Computed values

HSE06 hybrid DFT run on ordered Zr0.5Ti0.5O2 (P-4m2) finished: calculated smallest direct gap = 3.936 eV; vs lab value: Zr0.5Ti0.5O2 (alloy, Pbcn): band gap 3.65 eV (diffuse reflectance at room temperature)